Simulation summary

Calculations on Au2U (space group Cmmm) (+2% equibiaxial strain in (001)) with HSE06 yield a V/N of 21.4 Å³/atom. When unstrained Au2U (P-3m1) is measured, the volume is 20.30 Å³/atom (diffraction).